Formula & Space group & Case & Method & Remark & Result & experiment \\
\hline
orthorhombic Rb2Au3 & Immm & - & r²SCAN & - & bulk modulus B0 37 GPa & - \\
monoclinic Er8Mn3Mo5O28 & C2 & - & r2SCAN+U & 4f moments left out; the magnetic order is undecided & magnetic moment per atom 0.0 μ_B/atom & - \\
Sb2SiTe4 & R-3m & interstitial Li & the study of a defect (r2SCAN+rVV10, against HSE06's band edges) & - & defect formation energy for a midgap Fermi level, minimized over the allowed atomic chemical potentials 0.79 eV; interstitial formation energy at mid-gap (elemental reference) -0.87 eV & - \\
orthorhombic BaAg2SnS4 & I222 & - & HSE06 & - & calculated band gap 1.4 eV & band gap = 1.88 eV (orthorhombic, single crystal) \\
monoclinic PdSiSe3 & C2/m & point defect As(i) & r2SCAN+rVV10, against HSE06's band edges & - & defect donor level below the conduction band edge 1.28 eV; acceptor transition level relative to the valence band maximum 1.43 eV; ionization energy of the deepest defect level, measured from the nearer band edge 0.55 eV & - \\
(010) orthorhombic Pt3SnBi2 surface & Cmcm & - & r2SCAN+rVV10 & - & vacuum work function 4.4 eV & - \\
hexagonal YPt2Sn & P63/mmc & - & r²SCAN & - & magnetic moment per atom 0.0 μ_B/atom & - \\
Ca4Ti3O10 & Pbca & - & HSE06 & - & calculated Eg (direct) 4.05 eV & - \\
monoclinic InAlO3 & C2/m & - & HSE06 & - & magnetic moment per atom 0.0 μ_B/atom & - \\
Sc3Sb2Te & Immm & interstitial Cl & r2SCAN+rVV10 & - & interstitial chlorine binding energy -0.73 eV; relaxation volume Ω_rel of an interstitial chlorine atom 31.5 Å³; Cl-induced change in net cell magnetic moment (one atom added) 0.00 Bohr magnetons & - \\
Mg15NbSi16O48 & Cm & - & r²SCAN & - & bulk modulus B0 223 GPa & - \\
(-112) triclinic Pb4TiO10 surface & P-1 & - & r²SCAN & perhaps lowered by a distortion & surface energy per unit area 0.8 J/m² & - \\
tetragonal Ti3Pd12Cd & P4/mmm & - & r²SCAN & - & ρ_calc 10.57 g/cc; ΔE vs. competing phases -5 meV per atom; cohesive energy per atom 4.61 eV per atom; DOS at EF 0.36 per eV per atom & - \\
La3Ga5O12 & Ia-3d & - & HSE06 (on a learned potential's structures, which DFT didn't relax again where its forces were small, with any size correction from that potential's own relaxations, and in HSE06's lattice) & - & HSE06 diffusion barrier for interstitial copper along the most favourable path 0.36 eV & - \\
(001) tetragonal Y2Ti2O5S2 surface & I4/mmm & - & r2SCAN+rVV10 & - & semi-local DFT electron affinity (EA) 5.41 eV; semi-local DFT ionization potential (IP) 6.56 eV & - \\
(12-32) trigonal Mg3TeSe2 surface & P-3m1 & - & r2SCAN+rVV10 & - & surface energy per unit area 0.6 J/m² & - \\
trigonal Mn5Al & P-3m1 & - & r²SCAN & - & heat of formation -0.1 eV per atom & - \\
orthorhombic ZrSnO4 & Cmmm & - & DD-RSH-CAM with spin-orbit coupling & - & calculated band gap 5.2 eV & - \\
hexagonal CaIn2As2 & P63/mmc & - & HSE06 & - & calculated band gap 0.5 eV & - \\
Ta2Te3 & C2/m & - & LDA & - & calculated band gap 0.0 eV & - \\
rhombohedral NiPtO2 & R-3m & - & r2SCAN+U & - & magnetic moment per atom 0.3 μ_B/atom & - \\
orthorhombic Gd2Co2In & Cmmm & - & r²SCAN & - & volume 21 Å³/atom & - \\
zinc-blende ZnSe & F-43m & - & HSE06 & - & calculated Eg (direct) 2.33 eV; calculated band gap with SOC 2.19 eV; ρ_calc 5.17 g/cc; ΔE vs. competing phases -540 meV per atom & band gap = 2.7 eV (p-type), band gap = 2.71 eV (298 K), density = 5.28 g/cm³ (sphalerite) \\
cubic Hf3InN & Pm-3m & - & r2SCAN+rVV10 & - & volume 17 Å³/atom & - \\
(10-10) hexagonal NdNiAl surface & P-62m & spin polarisation off & r²SCAN & - & vacuum work function 2.6 eV & - \\
orthorhombic Y5Bi3 & Pnma & - & r²SCAN & - & maximum local magnetic moment 0.17 Bohr magnetons; net magnetization 0.00 T; Fermi-level spin polarization magnitude 0.00 %; E(lowest non-FM order) − E(FM) -6 meV per magnetic atom & - \\
cubic La3Sc & Pm-3m & - & r2SCAN+rVV10 & - & bulk modulus B0 32 GPa & - \\
Co17Ge7O32 & P-43m & - & HSE06 & - & heat of formation -1.6 eV per atom & - \\
Ga8P8PoSe31 & P1 & - & HSE06 & - & calculated band gap 1.9 eV & - \\
orthorhombic Sc11Ga20VO48 & F222 & - & r²SCAN & - & ρ_calc 5.29 g/cc; ΔE vs. competing phases 59 meV per atom; cohesive energy per atom 5.68 eV per atom & - \\
cubic Tl3TaS4 & I-43m & - & r²SCAN & - & volume 29 Å³/atom & volume = 28.20 Å³/atom (diffraction) \\
(113) monoclinic Nb3NiSi3 surface & C2/m & spin polarisation off & PBEsol & - & vacuum work function 4.7 eV & - \\